Simulation summary

normal spinel Mg₂TiO₄
functional: rigid-ion Morse (force field)
volume: 10.8 A^3/atom

Sn2S3Se [Ima2]
functional: GLLB-SC
calculated bandgap energy: 1.79 eV

AlLa [No. 221]
functional: GGA-PBEsol
density of states within about 0.2 eV of the Fermi energy: 0.442 states/eV per atom
⟨vF⟩: 4.105 10⁵ m/s
GH: 32.54 GPa
modulus of elasticity (Hill average): 81.51 GPa
elastic stiffness coefficient c11: 75.15 GPa
elastic stiffness coefficient c12: 44.73 GPa

CsHF [No. 12], +0.75% strain applied along the [100] axis
functional: vdW-DF3-opt1
volume: 21.7 A^3/atom

ordered In₀.₅Ga₀.₅SbO₄ [No. 2]
functional: HSE
ΔEf: -1.57 eV/atom

TiNbSe₄ [No. 164]
functional: optB86b-vdW
density of states within about 0.2 eV of the Fermi energy: 0.525 states/eV per atom

SrLaAsS [R3m]
functional: MACE-MPA-0 (machine-learned potential)
lowest zone-center optical phonon frequency (negative if imaginary): 90.97 1/cm

Cs₂ZrCl₆ [No. 164], +1.5% strain applied along the [11̄00] axis
functional: HSE
calculated bandgap energy: 5.03 eV
experiment: Cs2ZrCl6 (Fm-3m): optical gap 4.77 eV (nanostructure, UV-visible absorption onset)

AlB5P5As [Pm], -1% uniaxial strain along [010]
functional: PET-OMat-S (machine-learned potential)
elastic strain energy: 0.965 meV per atom
uniaxial normal stress (compression negative): -2.265 GPa

ZrTaN [No. 129]
functional: HSEsol
calculated bandgap energy: 0.00 eV

ordered Sc₀.₈₇₅In₀.₁₂₅N [No. 65]
functional: PET-OMat-S (machine-learned potential)
ΔEf: -1.68 eV/atom

Sc₂SeTe₂ [No. 166]
functional: rVV10
ΔEf: -1.31 eV/atom

Sc₄NS₃ [No. 65], with the lattice vectors of Sc₄BS₃
functional: LDA (VWN)
density of states within about 0.2 eV of the Fermi energy: 0.420 states/eV per atom

La₂Bi₂O₄SeS [No. 6]
functional: LDA
CBM effective mass: 0.87 mₑ

W₂IrCu [No. 139]
functional: SCAN
remark: doubtful: it includes the strain energy of another functional's geometry
ΔEf: 0.13 eV/atom

LaNi₄Ga [No. 65]
functional: HSE
remark: without LO-TO splitting
highest phonon wavenumber at q = 0 (without LO–TO splitting): 279 1/cm

ordered TaSi₀.₇₅Ge₀.₂₅ [No. 12]
functional: r²SCAN
ρ_calc: 11.40 g/cm³
nearest-neighbor distance averaged over all atoms: 2.578 Å
a-axis length: 11.56 Å
unit-cell edge length b: 7.605 Å
lattice constant c: 2.964 Å
conventional unit cell angle β: 100.1 degrees

InB₄AsSb₄ [No. 160]
functional: BEEF-vdW
ΔEf: 0.34 eV/atom

Ba₂CuO₂F [No. 166], (0001) plane strained biaxially by +2%
functional: r²SCAN
a-axis length: 4.309 Å
lattice constant c: 24.13 Å
ρ_calc: 4.997 g/cm³
nearest-neighbor distance averaged over all atoms: 2.243 Å
minimum first-shell distance around Cu: 1.788 Å
distance from copper to the furthest atom in its first coordination sphere: 1.788 Å

WC-type MoP
functional: LDA
volume: 13.9 A^3/atom
experiment: volume 14.35 Å³/atom (diffraction)

Ti2PdAu [Fm-3m], on the lattice of Sc2PdAu
functional: HSE
density of states within about 0.2 eV of the Fermi energy: 0.447 states/eV per atom
spin polarization P close to the Fermi level: -16.07 %
maximum local spin moment: 1.258 Bohr magnetons

HfZrSi2 [Amm2]
functional: MS2
density of states within about 0.2 eV of the Fermi energy: 0.252 states/eV per atom
⟨vF⟩: 5.014 10⁵ m/s

LaScGe₂O₇ [No. 5]
functional: GW (G0W0 from r²SCAN)
calculated Eg (direct): 6.337 eV

gray antimony (Sb), under +2.25% shear between [11̄00] and [0001]
functional: GGA-PBEsol
lowest zone-center optical phonon frequency (negative if imaginary): 88.87 1/cm

CaTlSeCl [R3m]
functional: rVV10
ΔEf: -1.63 eV/atom

VNi₂Ag [No. 123]
functional: r²SCAN
ΔEf: 0.05 eV/atom

NbCu2 [I4/mmm]
functional: BEEF-vdW
lowest zone-center optical phonon frequency (negative if imaginary): 146.9 1/cm

Cs₂KIrH₆ [No. 225]
functional: LDA
elastic stiffness coefficient c44: 16.05 GPa
VRH Poisson's ratio: 0.292
polycrystalline longitudinal sound velocity: 3.005 km s⁻¹
aggregate shear-wave velocity VS: 1.628 km s⁻¹
ΘD (elastic): 215.2 K

rhombohedral BaTiO₃, -0.8% strain applied along the [11̄00] axis
functional: r²SCAN
lattice constant c: 6.983 Å
ρ_calc: 5.979 g/cm³
nearest-neighbor distance averaged over all atoms: 2.068 Å
minimum first-shell distance around O: 1.875 Å
distance from oxygen to the furthest atom in its first coordination sphere: 1.942 Å
mean lateral strain ε_lat: 0.270 %
experiment: unstrained BaTiO3 (rhombohedral, R3m): a = 5.656, c = 6.951 Å (hexagonal axes); unstrained BaTiO3 (tetragonal, P4mm): density 6.02 g/cm³ (calculated from crystal structure)

LiFeO₃ [No. 148]
functional: GGA-PBEsol
lowest zone-center optical phonon frequency (negative if imaginary): 204.6 1/cm

V₆IrAl [No. 200]
functional: PBEsol+DMFT
largest screened d-shell local moment in the paramagnetic phase: 0.193 Bohr magnetons
instantaneous d-shell moment (maximum over sites): 1.882 Bohr magnetons
effective mass enhancement: 1.264

La₂YFe₃Si₆ [No. 12], under +3.38% shear between [100] and [010]
functional: GGA-PBEsol
lowest zone-center optical phonon frequency (negative if imaginary): 104.3 1/cm